crystal; symmetry; system; experiment; method; remark; result
Nb2Tl4S11; No. 2; -; -; HSEsol; -; calculated VBM–CBM gap 1.86 eV
jeppeite (potassium hexatitanate); No. 12; -; -; PBE0; -; "unit cell dimension a 15.646 Å; cell parameter along the b axis 3.776 Å; c-axis length 9.110 Å; β angle 100.09 degrees"
orthorhombic dicobalt silicide; -; -; formation enthalpy = -115 kJ/mol, or -0.399 eV/atom (298 K); MS2; -; formation energy from the elements -0.31 eV/atom
orthorhombic yttrium orthoferrite; No. 62; -; -; HSE06; -; formation energy from the elements -2.76 eV/atom
rock-salt europium sulfide; No. 225; -; zone-centre TO phonon = 178.4 cm⁻¹ (cubic, IR measurement); r2SCAN; -; Γ-point TO mode frequency 196 1/cm
gamma-copper(I) bromide; -; with r2SCAN cell and atomic positions; band gap = 3.1 eV (zincblende, low-temperature data where available); HSE06 with spin-orbit coupling; -; calculated smallest direct band-gap energy Eg,dir 2.14 eV
tellurium tetrachloride; No. 15; -; volume = 30.23 Å³/atom (diffraction); r2SCAN+D4; -; mean atomic volume 30.1 Å³ per atom
scandium aluminate perovskite; No. 62; -; -; HSE06; -; formation energy from the elements -3.42 eV/atom
olivine-type beryllium aluminate; -; -; static permittivity = 8.93 (chrysoberyl); PBE+D3; -; total (electronic + ionic) dielectric constant 9.1
BaY2CuO5; Pnma; -; -; PBE+D3; -; ε∞ 6.31
calcite-type gallium borate; -; -; a = 4.571, c = 14.192 Å (single crystal, 293 K, single-crystal X-ray diffraction); revTPSS; -; "unit cell dimension a 4.601 Å; c-axis length 14.258 Å"
OsO2; P42/mnm; -; formation enthalpy = -70.4 kcal/mol (298 K); PBE; -; formation energy from the elements -0.89 eV/atom
CsCl-type cobalt aluminide; -; -; -; r2SCAN; -; cohesive energy per atom 4.69 eV/atom
barium hexaboride; No. 221; -; a = 4.271 Å (CaB6 type, 300 K, X-ray diffraction); revPBE; -; unit cell dimension a 4.292 Å
Fe2BP3O12; P63/m; -; volume = 11.49 Å³/atom (293 K, diffraction); BLYP; -; mean atomic volume 12.4 Å³ per atom
Dy2Ba3P4S16; No. 60; -; volume = 24.72 Å³/atom (293 K, diffraction); r2SCAN+D4; -; mean atomic volume 24.8 Å³ per atom
zinc-blende InSb; F-43m; -; highest zone-centre phonon = 179.5 cm⁻¹ (300 K, THz-TDS and far-FTIR reflectivity); rVV10; without LO-TO splitting; ω_max(Γ) 164 1/cm
C16 NiZr2; No. 140; -; C11 = 154.77 GPa (single crystal, 293 K), C12 = 128.2 GPa (single crystal, 293 K), C13 = 85 GPa (CuAl2 (C16) type), C33 = 144.8 GPa (single crystal, 293 K), C44 = 23.99 GPa (single crystal, 293 K), C66 = 9.66 GPa (single crystal, 293 K); HSEsol; from a calculation that gave no moduli; "elastic modulus C11 172 GPa; elastic modulus C12 160 GPa; elastic modulus C13 87.0 GPa; elastic modulus C33 180 GPa; elastic modulus C44 23.6 GPa; elastic modulus C66 -2.7 GPa"
beta-sodium ferrite; -; -; a = 5.672, b = 7.136, c = 5.377 Å (diffraction, on the paper's own axes); r2SCAN+rVV10; -; "unit cell dimension a 5.638 Å; cell parameter along the b axis 7.058 Å; c-axis length 5.339 Å"
alpha-bismuth triborate; No. 5; -; -; HSE06, corrected for spin-orbit coupling; -; formation energy from the elements -2.16 eV/atom
CuSiO3·H2O; R-3; -; -; r2SCAN+U; -; "rigidity modulus μ of the isotropic aggregate 44.2 GPa; isotropic Young's modulus 115 GPa; Poisson's ratio (polycrystalline average) 0.305; elastic modulus C11 159 GPa; elastic modulus C12 73.4 GPa; elastic modulus C13 61.6 GPa"
delta-AuSn; P63/mmc; -; volume = 22.35 Å³/atom (diffraction); PET-MAD (a learned potential that was trained on r2SCAN), at its own relaxed structure and not DFT's; -; mean atomic volume 23.0 Å³ per atom
spinel cobalt(II,III) oxide; -; -; -; r2SCAN0; in its own antiferromagnetic order; magnetization M 0.00 μ_B/atom
orthorhombic terbium manganite; -; -; -; PBEsol+U, on the crystal relaxed again in that, with a U of 3.9 eV on Mn; the highest polar mode's; Γ-point TO mode frequency 577 1/cm